First-principles data

Formula & Space group & System & Theory & Remark & Calculated smallest direct gap [eV] & measured \\
\hline
LaBiO3 & P21/c & - & hybrid DFT (HSE06) & - & 2.848 & - \\
AgF2H & R-3m & (11-20) surface, 5.5 Å film & HSE06@PBE & - & 4.074 & - \\
Ga6Te3SeS2 & Cm & - & HSE12s & - & 1.797 & - \\
Mg2BrI3 & Pm & - & DFT (LDA) & - & 3.295 & - \\
LaZnPS & R-3m & - & SG4 & - & 0.194 & - \\
ZnSi2O5 & Cmcm & (001) surface, 14.6 Å film & DFT (LDA) & - & 3.025 & - \\
BiInSe3 & Pnma & - & HISS & - & 2.354 & - \\
GaAlSb2 & Pmn21 & (100) surface, 17.3 Å film & rev-vdW-DF2 & - & 0.945 & - \\
HfZr3S8 & P2/m & - & r2SCAN+D3(BJ) & - & 1.347 & - \\
CdF2 (cadmium fluoride) & P42/mnm & (110) face, 10.8 Å thick & hybrid DFT (HSE06) & - & 4.475 & bulk CdF2 (Fm-3m): smallest direct gap 8.4 eV \\
Ge2Bi2Se5 (010) surface & Cm & 8.6 Å thick & HSEsol & - & 0.741 & - \\
YbBr2 (ytterbium(II) bromide) & Pnnm & (110) face, 9.3 Å thick & sX-LDA & 4f levels left out & 4.935 & - \\
Ga2BN2P & Imm2 & (100) surface, 6.4 Å film & DFT (r2SCAN) & - & 2.087 & - \\
Ba2CdB2O6 & - & (100)-oriented film, ~8 Å thick, outermost Ba replaced by Pb & hybrid DFT (HSE06) & - & 4.332 & - \\
Ge2SeTe & Pmc21 & nanosheet, 2L & r2SCAN+rVV10 & doubtful: the cells may differ in a second way, such as a distortion that only some of them made, so their differences needn't come from the stated change & 0.706 & - \\
Ag2HgI4 (silver tetraiodomercurate) & I-42m & (101) face, 5.7 Å thick & hybrid DFT (HSE06) & - & 3.010 & Ag2HgI4 (I-4): band gap 2.45 eV (nanostructure, diffuse reflectance) \\
KGeF3 & P21/m & - & DFT-PBEsol & - & 3.575 & - \\
MgIn2Se4 (magnesium indium selenide) & I-42m & - & DFT-PBEsol & - & 0.972 & - \\
K2SCl4Br2 & I4/m & (101) surface, 5.7 Å film & MS1 & - & 2.539 & - \\
Mg2GeSe4 & I-42m & - & TASK & - & 3.383 & Mg2GeSe4 (orthorhombic, Pnma): band gap 2.02 eV (single crystal) \\
hashemite (barium chromate) & - & (100) face, 13.5 Å thick & hybrid DFT (HSE06) & - & 4.122 & bulk BaCrO4 (Pnma): band gap 2.6 eV \\
anticotunnite lithium oxide (010) surface & - & 9.3 Å thick & hybrid DFT (HSE06) & - & 3.768 & - \\
TlGeSbBr6 (11-20) surface & P312 & 10.7 Å thick & HISS & doubtful: the cells may differ in a second way, such as a distortion that only some of them made, so their differences needn't come from the stated change & 3.350 & - \\
beta-lead dioxide (110) surface & - & 10.6 Å thick & HSEsol & - & 0.881 & - \\